[DFT (PBEsol)] LaRu₃B₂ (P6/mmm, No. 191): volume per atom = 13.3 Å3/atom; vs observed: volume = 13.63 Å³/atom (diffraction)
[LDA (VWN)] InGaN2 (P3m1), +2.4% biaxial strain in the (0001) plane: electron effective mass = 0.05 m_e
[GFN1-xTB (tight binding)] GeSiC2 (R3m), -2.4% biaxial strain in the (11-20) plane: volume per atom = 11.8 Å3/atom
[DFT-LDA] LuNi₂Sn (Fm3̄m, No. 225), in the unit cell of LiNi₂Sn: magnetic moment per atom = 0.00 Bohr magnetons per atom
[DFT (PBEsol)] HgF₂ (Fm3̄m, No. 225): ν_VRH = 0.426, polycrystalline longitudinal sound velocity = 3.651 km/s
[DFT (PBE)] W₂NbCN₂ (P3m1, No. 156): DOS near EF (about ±0.2 eV) = 0.323 states/eV per atom
[r2SCAN meta-GGA] B2NP (P3m1): E_form = -0.32 eV atom⁻¹
[PET-OMAD-S (machine-learned potential)] MgSe (Cmc21): bulk elastic modulus = 49 GPa; vs observed: MgSe (Fm-3m): bulk modulus = 62.8 GPa (powder, energy-dispersive X-ray diffraction under pressure)
[DFT (PBE)] 3C-SiC (F4̄3m, No. 216), +2% biaxial strain parallel to (110): hole conductivity effective mass (directional harmonic mean) = 0.489 m_e, strain-induced change in total energy = 12.96 meV per atom, mean in-plane stress (negative in compression) = 10.20 GPa; vs observed: unstrained SiC (3C, F-43m): hole mass = 0.45 m_e
[DFT (PBEsol)] Nb₄Al₂CN (P3̄m1, No. 164) (remark: doubtful): electrical resistivity at 300 K = 30.2 micro-ohm cm
[DFT (PBE)] fluorite-type BaF₂, +3% uniaxial deformation along [110], cell otherwise fixed: strain-induced change in total energy = 5.825 meV per atom, uniaxial stress (tension positive) = 2.963 GPa
[DFT (PBEsol)] hcp Mg (P6₃/mmc, No. 194), at 4 gigapascals: unit-cell edge length a = 3.095 Å, c-axis lattice parameter = 4.959 Å, ρ_calc = 1.962 g/cm^3, mean NN distance = 3.056 Å, shortest Mg–neighbor distance in the first coordination shell = 3.056 Å, longest Mg–neighbour distance in the first coordination sphere = 3.095 Å; vs observed: Mg (P63/mmc) at ambient pressure: density = 1.74 g/cm³ (cast); Mg (hcp, P63/mmc) at ambient pressure: a = 3.209, c = 5.209 Å